HSE06 gives Ru3Ge2 (No. 164) (remark: without LO-TO splitting) a highest optical phonon frequency at Γ of 260 cm-1.
GAM gives NiCuPb2 (P-3m1) (remark: without LO-TO splitting) a highest optical phonon frequency at Γ of 165 cm-1.
PET-OMat-S (machine-learned potential) gives PdNi2Sn (No. 123) (remark: without LO-TO splitting) a highest optical phonon frequency at Γ of 236 cm-1.
SevenNet-l3i5 (machine-learned potential) gives Ti2AgNiAl2 (No. 187) (remark: without LO-TO splitting) a highest optical phonon frequency at Γ of 313 cm-1.
r2SCAN predicts that CaOF (C2/m) (remark: without LO-TO splitting) has a highest optical phonon frequency at Γ of 897 cm-1.
LDA predicts that PbSnSSe (No. 25) (remark: without LO-TO splitting) has a highest optical phonon frequency at Γ of 135 cm-1.
rVV10 predicts that Sn3S2SeTe3 (No. 146) (remark: without LO-TO splitting) has a highest optical phonon frequency at Γ of 240 cm-1.
rVV10 predicts that Hf2SnPtSe8 (No. 10) (-2.4% axial strain in the [100] direction) (remark: without LO-TO splitting) has a highest optical phonon frequency at Γ of 223 cm-1.
rVV10 predicts that In2Ga2S3Se (P3m1) (at 3 GPa) (remark: without LO-TO splitting) has a highest optical phonon frequency at Γ of 326 cm-1.
PBEsol predicts that MgBi2HfO6 (No. 146) (shear strain of +4.5% between the [11-20] and [0001] directions) (remark: without LO-TO splitting) has a highest optical phonon frequency at Γ of 679 cm-1.
rVV10 gives InS (No. 166) (remark: without LO-TO splitting) a highest optical phonon frequency at Γ of 276 cm-1. As measured, InS (Pnnm) has a highest zone-centre phonon of 317.6 cm⁻¹ (single crystal, 300 K, Raman scattering).
HISS gives Ba4MgSn (No. 123) (remark: without LO-TO splitting) a highest optical phonon frequency at Γ of 161 cm-1.
HSE06 gives YScIn2N4 (No. 65) (remark: without LO-TO splitting) a highest optical phonon frequency at Γ of 614 cm-1.
PBEsol gives Ta4CuAgAl6 (C2/m) (remark: without LO-TO splitting) a highest optical phonon frequency at Γ of 358 cm-1.
r²SCAN+D3(BJ) gives CuC2P3 (No. 63) (remark: without LO-TO splitting) a highest optical phonon frequency at Γ of 1285 cm-1.
N12 gives kotulskite (PdTe) (No. 194) (remark: without LO-TO splitting) a highest optical phonon frequency at Γ of 186 cm-1.
PBEsol predicts that CaPd2Zn2 (I4/mmm) (remark: without LO-TO splitting) has a highest optical phonon frequency at Γ of 200 cm-1.
PET-OMat-S (machine-learned potential) predicts that AlPO4 (No. 4) (remark: without LO-TO splitting) has a highest optical phonon frequency at Γ of 1231 cm-1.
r2SCAN predicts that karelianite (V2O3) (+1.6% axial strain in the [0001] direction) (remark: without LO-TO splitting) has a highest optical phonon frequency at Γ of 561 cm-1.
CHGNet 0.3.0 (machine-learned potential) predicts that Cu3Au-type TiIr3 (at a pressure of 10 GPa) (remark: without LO-TO splitting) has a highest optical phonon frequency at Γ of 178 cm-1.
HSE03 predicts that VRu2Zn (No. 123) (-1% axial strain in the [110] direction) (remark: without LO-TO splitting) has a highest optical phonon frequency at Γ of 297 cm-1.
PET-OMat-S+D3(BJ) (machine-learned potential) gives SrCa2N2 (No. 164) (remark: without LO-TO splitting) a highest optical phonon frequency at Γ of 393 cm-1.
PBEsol predicts that Nb2Ni3RhAl6 (No. 107) (at a pressure of 5 GPa) (remark: without LO-TO splitting) has a highest optical phonon frequency at Γ of 380 cm-1.
PBEsol predicts that ScNbS4 (No. 13) (remark: without LO-TO splitting) has a highest optical phonon frequency at Γ of 422 cm-1.